First-principles data

* orthorhombic In₃Ga₃PAs₅ (Pmm2, orthorhombic): DFT (PBEsol) formation enthalpy -0.2 eV/atom
* Al3AsSb2 (P3m1): DFT (PBEsol) formation enthalpy -0.2 eV/atom
* Ni2CuSn (I-4m2): HSE06 hybrid DFT (remark: doubtful: it includes the strain energy of another functional's geometry) formation enthalpy -0.1 eV/atom
* rhombohedral Mg₄S₂SeTe (R3m, rhombohedral): SCAN (remark: doubtful: it includes the strain energy of another functional's geometry) formation enthalpy -1.4 eV/atom
* monoclinic Sn₃Si₄C₃ (Cm, monoclinic): SG4 formation enthalpy 0.3 eV/atom
* trigonal In₈P₄As₃Sb (P3m1, trigonal): AM05 formation enthalpy -0.2 eV/atom
* tetragonal Pt₃ZnGa₂ (P4/mmm, tetragonal): N12 formation enthalpy -0.6 eV/atom
* tetragonal BaZn₃In (I4mm, tetragonal): HSE06 hybrid DFT formation enthalpy -0.2 eV/atom
* tetragonal Ag₂CuAsSe₄ (I4̄, tetragonal): r2SCAN+D3(BJ) formation enthalpy -0.1 eV/atom
* Sc2Au2CdCu (I4/mmm): BEEF-vdW formation enthalpy -0.5 eV/atom
* hexagonal LaAuSn (P6₃/mmc, hexagonal): WC formation enthalpy -0.8 eV/atom
* tetragonal K₂CdO₂ (I4/mmm, tetragonal): DFT-LDA formation enthalpy -1.4 eV/atom
* cubic WIrGe (F4̄3m, cubic): HSE06 hybrid DFT formation enthalpy 0.0 eV/atom
* tetragonal Cs₂SrZnBi₂ (P4̄m2, tetragonal): HSE06 hybrid DFT formation enthalpy -0.5 eV/atom
* tetragonal Ba₂SbH (P4/nmm, tetragonal): PET-MAD-S 1.6 (machine-learned potential) formation enthalpy -1.1 eV/atom
* orthorhombic Ba₂CdAs₂ (Cmc2₁, orthorhombic): DFT-LDA formation enthalpy -1.1 eV/atom
* monoclinic Nb₁₀GaGe (C2/m, monoclinic): DFT-LDA (remark: doubtful: it includes the strain energy of another functional's geometry) formation enthalpy -0.1 eV/atom
* orthorhombic ReCrB₂ (Amm2, orthorhombic): HSE06 hybrid DFT formation enthalpy -0.1 eV/atom
* hexagonal Sr₂Ag₆Al₃Ga (P6̄m2, hexagonal): SCAN+rVV10 formation enthalpy -0.3 eV/atom
* trigonal GaSiO₃ (P3̄1m, trigonal): HSE06 hybrid DFT formation enthalpy -2.2 eV/atom
* tetragonal FePt₂Ni (P4/mmm, tetragonal): WC formation enthalpy -0.2 eV/atom
* Li3TlI4 (Cmmm): r2SCAN+D3(BJ) formation enthalpy -1.4 eV/atom
* triclinic Au₄S₄IBr₃ (P1, triclinic): optB88-vdW formation enthalpy -0.3 eV/atom
* tetragonal Cd₃Mn₂SeTe₄ (I4̄m2, tetragonal): DFT (PBEsol) (remark: not the ground state) formation enthalpy -0.2 eV/atom
* Ta3RuN4 (P-6m2): r2SCAN meta-GGA formation enthalpy -0.7 eV/atom
* monoclinic ZrMo₂S₈ (C2/m, monoclinic): r2SCAN+D3(BJ) formation enthalpy -0.7 eV/atom
* L12 TiPd₃: MS1 (remark: doubtful: it includes the strain energy of another functional's geometry) formation enthalpy -0.7 eV/atom; vs experimental value: TiPd3 (P63/mmc): formation enthalpy -0.674 eV per atom
* hexagonal Sc₂AlN (P6₃/mmc, hexagonal): MACE-MPA-0 (machine-learned potential) formation enthalpy -1.1 eV/atom
* MAX-phase niobium germanium carbide: HSE06 hybrid DFT (remark: doubtful: it includes the strain energy of another functional's geometry) formation enthalpy -0.7 eV/atom
* In2ZrTi (P4mm): r2SCAN meta-GGA formation enthalpy -0.1 eV/atom
* YInGa2N4 (P3m1): DFT (PBEsol) formation enthalpy -0.5 eV/atom
* Lu2HfZrN2O4 (C2): MS1 (remark: doubtful: it includes the strain energy of another functional's geometry) formation enthalpy -2.8 eV/atom